Q: What does GGA-PBE give for GdScSi2 in Pmmn?
A: The density is 5.30 g/cm³, the energy above competing phases is 23 meV/atom, the cohesive energy is 5.03 eV/atom and the states at Fermi level is 0.48 per eV per atom.

Task: estimate the r²SCAN result for Mg2HfNi3 in P-3m1.
Answer: magnetic moment 0.0 μB/atom

Q: What does r²SCAN give for CsRbTl2F4 in I4/mmm?
A: The density is 7.12 g/cm³, the energy above competing phases is 119 meV/atom and the cohesive energy is 3.39 eV/atom.

Q: What does r2SCAN+rVV10 give for Cs3SrCa2Bi3 in Pmmn?
A: The magnetic moment is 0.0 μB/atom.

Task: estimate the r2SCAN+rVV10 result for ThCo3Ni2 in P6/mmm.
Answer: largest atomic moment 1.68 μB, magnetisation 0.00 T, size of the spin polarisation at Fermi level 0.0 % and lead of parallel spins over the best other order -22 meV per magnetic atom

Task: estimate the GGA-PBE result for KBr in P63/mmc.
Answer: volume 38 Å³/atom
When KBr (Fm-3m) is measured, the volume is 35.94 Å³/atom (diffraction).

Q: What does r2SCAN+U give for UO3 in Pm-3n?
A: The volume is 10 Å³/atom.
In experiments on UO3 (Pm-3m), the volume is 17.82 Å³/atom (diffraction).

Task: estimate the r²SCAN result for Pt2Pb in Fd-3m.
Answer: density 17.29 g/cm³, energy above competing phases 43 meV/atom, cohesive energy 4.89 eV/atom and states at Fermi level 0.44 per eV per atom